Computed values

B2 NiAl (Pm-3m), -2% uniaxial strain along [111] / PW91 / atomic volume 12.0 Å³/atom [lab value: unstrained NiAl (Pm-3m): volume = 11.96 Å³/atom (diffraction)]
Au8S (Immm), initial space group: Immm / LDA / density of states N(E) averaged over approximately E_F ± 0.2 eV 0.345 states/eV per atom